At the r²SCAN level, NaTcO(PO₄) [#33] shows a computed band gap of 1.6 eV.

According to optB86b-vdW, SbSI [Pnma] has a computed band gap of 1.4 eV. In the lab, it shows a band gap of 1.88 eV.

According to r²SCAN, BaCaGa₄O₈ [#44] has a computed band gap of 3.9 eV.

According to r2SCAN+rVV10, NbNI [#59] has a computed band gap of 0.0 eV.

According to HSE, Cs3SeS2 [P2/m] has a computed band gap of 2.3 eV.

At the GGA-PBE level, CoP2 [P21/c] shows a computed band gap of 0.5 eV. Experiment gives it a band gap of 0.34 eV (powder, temperature dependence of resistivity).

According to r²SCAN, LiMnH₂ [#166] has a computed band gap of 0.0 eV.

According to DD-RSH-CAM with spin-orbit coupling, chalcopyrite copper aluminum sulfide has a computed band gap of 4.0 eV. As measured, it has a band gap of 3.5 eV (optical absorption and thermoreflectance).

At the r²SCAN level, SrCa₂TeO₆ [#7] shows a computed band gap of 4.3 eV.

According to HSE, PdI₂Br₂ [#13] has a computed band gap of 0.2 eV.

At the HSE level, CsLuF₄ [#164] shows a computed band gap of 8.6 eV.

According to HSE, tetragonal potassium azide [#140] has a computed band gap of 5.6 eV.